| Compound | Symmetry | Case | Theory | Remark | Result | experimental value |
|---|---|---|---|---|---|---|
| OsGa$_2$ | Fddd, #70 | Al dopant on a Ga site, 1 out of 24 | r2SCAN meta-GGA | - | length of lattice vector a 4.715 angstrom; unit-cell parameter b 8.245 angstrom; c-axis length 8.713 angstrom; average bond length at the dopant site (10 nearest neighbors) 2.660 angstrom; atomic volume change ΔΩ/Ω$_0$ -0.123 % | - |
| Zr$_3$SnTe$_8$ | P6$_3$mc, #186 | neutral Sn self-interstitial, supercell of 24 atoms | DFT-LDA | - | electronic DOS in a window of about ±0.4 eV centered on the Fermi energy 0.365 states/eV per atom | - |
| (100) MoCo$_3$ surface | Pmmn, #59 | t$_{film}$ = 6.0 Å | r2SCAN meta-GGA | doubtful | average nearest-neighbor distance 2.465 angstrom; z$_{max}$ − z$_{min}$ of the slab's atomic positions 4.063 angstrom; smallest interatomic separation 2.452 angstrom | - |
| (010) TaPt$_2$Se$_3$Te$_3$ surface | Cm, #8 | t$_{film}$ = 5.8 Å | HSE06 hybrid DFT | doubtful: it includes the strain energy of another functional's geometry | specific surface energy 0.48 J/m² | - |
| CsK$_2$Br$_3$ | I4/mmm, #139 | - | HSE06 hybrid DFT | - | theoretical E$_{gap}$ 5.36 eV | - |
| copper(I) telluride | C2/m, #12 | - | HISS | - | electronic DOS in a window of about ±0.4 eV centered on the Fermi energy 0.145 states/eV per atom | - |
| Ge5Si2C | Cm | neutral C vacancy, 32-atom cell | r2SCAN+SOC | - | electronic DOS in a window of about ±0.4 eV centered on the Fermi energy 0.149 states/eV per atom | - |
| ordered Ba$_{0.5}$Sr$_{0.5}$Ir | Pmc2$_1$, #26 | - | PET-OMat-S (machine-learned potential) | - | atomic volume 30.1 Å³ per atom | - |
| (10-10) Hf$_2$GaN surface | P6$_3$/mmc, #194 | t$_{film}$ = 5.5 Å | HSE12 | - | theoretical E$_{gap}$ 0.00 eV | - |
| SrYPb$_6$ | Fm-3m, #225 | - | PET-OMAD-S (machine-learned potential) | - | Voigt–Reuss–Hill shear modulus 17.10 GPa; modulus of elasticity (Hill average) 45.59 GPa; highest Γ-point phonon frequency of the simulation cell 129.9 cm⁻¹; mixing enthalpy with respect to Pm-3m YPb$_3$ and Pm-3m SrPb$_3$ -4.261 meV atom⁻¹; Poisson's ratio (Hill) 0.333; v$_L$ (polycrystal) 2.591 km s⁻¹ | - |
| KCaBiI$_6$ | P312, #149 | - | HSE06 hybrid DFT | - | theoretical E$_{gap}$ 3.70 eV | - |
| (101) Ta$_4$Pt$_5$Zn surface | P4/mmm, #123 | t$_{film}$ = 5.6 Å | DFT (PBEsol) | - | WF 4.59 eV | - |
| Pd3Se2 | Cmcm | - | DFT (PBEsol) | - | wavenumber of the lowest-lying optical phonon at the Brillouin zone centre (negative if imaginary) 44.02 cm⁻¹ | - |
| In2AsBi | I-42d | (110) surface, 4.6 Å film | TASK | - | ionisation energy 4.82 eV | - |
| TiGaAl | I4$_1$/amd, #141 | - | DFT (PBEsol) | - | electronic DOS in a window of about ±0.4 eV centered on the Fermi energy 0.445 states/eV per atom | - |
| TaCrAlC | P-6m2, #187 | neutral Cr vacancy, supercell of 32 atoms | DFT (PBEsol) | doubtful | net spin magnetization integrated over the cell 0.000 μB | - |
| titanium ditelluride | P6$_3$mc, #186 | As dopant on a Te site (site 1 of 2), 1 out of 16 | SevenNet-l3i5 (machine-learned potential) | doubtful: it includes the strain energy of another functional's geometry | substitutional energy 0.65 eV | - |
| (110) manganese gallate surface | C2/m, #12 | t$_{film}$ = 11.5 Å | DFT (PBEsol) | not the ground state | maximum site-projected spin moment 4.150 μB | - |
| (010) ZrCoGe surface | Pnma, #62 | t$_{film}$ = 9.7 Å | HSE06 hybrid DFT | - | theoretical E$_{gap}$ 0.00 eV | - |
| (001) scheelite-type calcium molybdate surface | - | t$_{film}$ = 8.5 Å | HSE06@PBE | - | theoretical E$_{gap}$ 5.24 eV | bulk CaMoO4 (tetragonal scheelite, I41/a): band gap = 4.5 eV (single crystal, optical absorption) |
| Fe$_3$CoNi$_6$ | P2$_1$/m, #11 | - | r2SCAN meta-GGA | - | smallest interatomic separation 2.432 angstrom | - |
| In2Al2AsSb3 | P1 | neutral As-on-Sb antisite (next to 3 Al and 1 In), 32-atom cell | RS-DDH | - | theoretical largest energy gap near the Fermi level 0.638 eV; theoretical HOMO-LUMO energy gap ΔE$_{HL}$ 0.638 eV | - |
| Ta6Ni7 | R-3m | - | EAM (force field) | - | bulk modulus K 163 GPa | - |
| Mg$_2$Pd$_2$In$_3$ | C2/m, #12 | - | SCAN+rVV10 | doubtful: it includes the strain energy of another functional's geometry | E$_{form}$ -0.51 eV per atom | - |